Computed values

Crystal	Space group	Case	Functional	Remark	Result	lab value
chalcopyrite CuAlS2	-	(110) plane strained biaxially by -1%	GGA-PBEsol	-	volume 17.9 Å^3/atom	unstrained CuAlS2 (I-42d): volume = 18.57 Å³/atom (diffraction)
A15 Ta3Au	Pm-3n, no. 223	(111) plane strained biaxially by -1%	PET-OMat-S (machine-learned potential)	-	volume 17.9 Å^3/atom	unstrained Ta3Au (Pm-3n): volume = 17.78 Å³/atom (diffraction)
tetragonal InBiNb2O8	I-4, no. 82	-	CHGNet 0.3.0+D3(BJ) (machine-learned potential)	-	elastic tensor component C44 4.39 GPa; Poisson's ratio νH in the Hill approximation 0.433	-
Ti2MoSeTe5	Cm	-	vdW-DF-cx	-	density of states within about 0.2 eV of the Fermi energy 0.899 states/eV per atom	-
monoclinic Pb2ZnO2Cl2	C2/m, no. 12	-	B1WC	-	calculated Eg 3.47 eV	-
orthorhombic K2PdS2	Pbam, no. 55	-	r²SCAN	-	volume 24.4 Å^3/atom	-
tetragonal Pd6TlSb	P4/mmm, no. 123	-	N12	-	volume 16.1 Å^3/atom	-
monoclinic Ti2Ge3	C2/m, no. 12	-	GGA-PBEsol	-	volume 15.8 Å^3/atom	-
cubic AuSbAs	P2_13, no. 198	pressure: 1 GPa	r²SCAN	-	lattice parameter a 6.469 Å; theoretical density 9.660 g cm⁻³; mean NN distance 2.644 Å; shortest Au–neighbor distance in the first coordination shell 2.635 Å; longest center-to-vertex distance in the Au coordination polyhedron 2.758 Å; volume change -1.067 %	-
BaZn2As2	P-3m1	-	BEEF-vdW	-	volume 25.2 Å^3/atom	BaZn2As2 (Pnma): volume = 23.19 Å³/atom (diffraction)
tetragonal Bi2OS2	P4/nmm, no. 129	pressure: 2 GPa	HSE06+D3	-	lattice parameter a 3.908 Å; lattice parameter c 13.72 Å; theoretical density 7.894 g cm⁻³; mean NN distance 2.475 Å; shortest S–neighbor distance in the first coordination shell 2.477 Å; longest center-to-vertex distance in the S coordination polyhedron 2.783 Å	Bi2OS2 (P4/nmm) at ambient pressure: a = 3.961, c = 13.808 Å (powder XRD)
orthorhombic Sc4In3Te	Cmmm, no. 65	-	r²SCAN	-	density of states within about 0.2 eV of the Fermi energy 0.687 states/eV per atom	-
monoclinic C6H9TlF3NO	P2_1/c, no. 14	-	DFT-LDA	doubtful	orientationally averaged effective hole mass (harmonic average) 6.625 m0	-
cubic CdHg3S4	P-43m, no. 215	(110) plane strained biaxially by -3%	r²SCANh	-	calculated min. direct gap 0.700 eV	-
rhombohedral Sb2Se2Te	R3m, no. 160	sheared by +0.75% between the [11-20] and [1-100] axes	B1WC	-	calculated min. direct gap 0.858 eV	-
orthorhombic Cu2MnGeSe4	Pmn2_1, no. 31	-	MACE-MPA-0 (machine-learned potential)	-	incompressibility 54 GPa	-